DFT results

We ran HSE06, with r²SCAN's spin-orbit correction on pyrite-type platinum diphosphide in Pa-3 and found that its calculated photodiode band gap is 1.68 eV.

We ran r2SCAN on CoCuBr4 in I-4 and found that its highest magnetic moment on any atom is 2.57 Bohr magnetons, its saturation magnetization is 0.26 T and its lowest energy among non-FM spin configurations, referenced to FM is 5 meV per magnetic atom.

When delafossite copper scandium oxide in R-3m is calculated with r2SCAN, the mean atomic volume is 13 A^3/atom. When it is measured, the volume is 12.75 Å³/atom (diffraction).

We ran DD-r²SCANH with spin-orbit coupling on alpha-sodium monouranate and found that its DD-r²SCANH direct–fundamental gap difference Eg,dir − Eg is 0.03 eV.

When AcSiSe3 in P21/c is calculated with r2SCAN, the net spin moment is 0.0 μ_B/atom.

When Ti4SnN3 in P63/mmc is calculated with r2SCAN, the calculated bandgap energy is 0.0 eV.

When chalcopyrite silver gallium diselenide is calculated with HSE06, the calculated bandgap energy is 1.4 eV. As measured, AgGaSe2 (I-42d) has a band gap of 1.82 eV (chalcopyrite).

We ran strained cells' levels (r²SCAN, without spin-orbit coupling) on TlTeI3 in P21/c (temperature: 900, bands: hse06, carriers: holes, doping: 19) and found that its DP constant for holes is 1.5 eV.

When Zr5Sb3O (0001) in P63/mcm is calculated with PBEsol, the surface energy is 1.2 J/m^2.

When SbI3Br2Cl6 in P-1 is calculated with BSE on r²SCAN, the linear dichroism in Cl K-edge XAS is 0.59 Mb and the BSE core-exciton binding energy of the first Cl K-edge peak is 2.1 eV.

We ran perturbation theory (r²SCAN) on chalcopyrite AgInS2 in I-42d and found that its electronic dielectric constant supplied to AMSET is 6.6.

When ordered CdTe0.75S0.25 in Pmm2 is calculated with HSE06, the calculated min. direct gap is 1.35 eV.

We ran r²SCAN+rVV10 on TiCu4Te4 in I-42m and found that its bulk modulus B0 is 62 GPa.

When InMg2CuSe4 in I-42m (temperature: 300) is calculated with Boltzmann equation in r²SCAN, the average κL at 300 K (BTE, r2SCAN) is 6.67 W/(m·K), the lattice thermal conductivity along the least conductive direction at 300 K (r2SCAN) is 5.84 W/(m·K), the r2SCAN anisotropy ratio (max/min) of the lattice thermal conductivity κL at 300 K is 1.21, the mean phonon Γ/ω (r2SCAN, 300 K) is 1.5 % and the ratio of coherence conductivity κc to total lattice thermal conductivity κL at 300 K (BTE with the r2SCAN functional) is 2.00 %.

When Rh2CaO4 (100) in Pnma is calculated with r2SCAN, the surface energy is 1.5 J/m^2.

We ran r2SCAN on TeSe5 in C2 and found that its density ρ is 4.78 g/cm³, its energy relative to competing phases is 1 meV per atom and its cohesive energy is 2.49 eV per atom.

We ran HSE06 on In2BaSb4 in Pnma and found that its calculated min. direct gap is 0.64 eV and its calculated band gap with SOC is 0.48 eV. Experimentally, it has a band gap of 0.1 eV (approximate).

When Na2ZnO2 in P21/c is calculated with r2SCAN, the density ρ is 3.68 g/cm³, the energy relative to competing phases is -4 meV per atom and the cohesive energy is 3.40 eV per atom.

When Bi2SbTe3 in P-3m1 is calculated with r²SCAN+rVV10, harmonic, the square root of the one-axis MSD of antimony atoms at 298 K from vdW-corrected r²SCAN is 0.1209 Å.

We ran r2SCAN on Rh7Sn3H2 in Cmmm and found that its net spin moment is 0.0 μ_B/atom.

When Co3MnSi4 in R3 (gap: HSE06) is calculated with r²SCAN, with independent particles, the film thickness required to reach an optical density of 3 at 193 nm is 42 nm, the real part of the film's complex refractive index at 193 nm is 2.88 and the optical constant k of the film at 193 nm is 2.39.

We ran Meep, on r²SCAN on Ga2Co3Mn3 in P-4m2 and found that its wire-grid PER at 365 nm is 31.1 dB and its TM transmittance of the wire-grid polarizer at 365 nm is 67 %.

When lutetium oxysulphide (Lu2O2S) in P-3m1 is calculated with an optimally tuned hybrid (PBE-based, with a spin-orbit correction), the calculated Eg^dir − Eg (optimally tuned hybrid) is 0.07 eV.

We ran derived from AMSET without the carriers' screening of phonons (r²SCAN's bands fitted to HSE06's, with spin-orbit coupling), and from the phonons' Boltzmann equation (r²SCAN) on ordered BeSn0.5Si0.5As2 in I-4 and found that its n-type zT_max at 900 K with κ_lat extrapolated from 300 K is 0.291.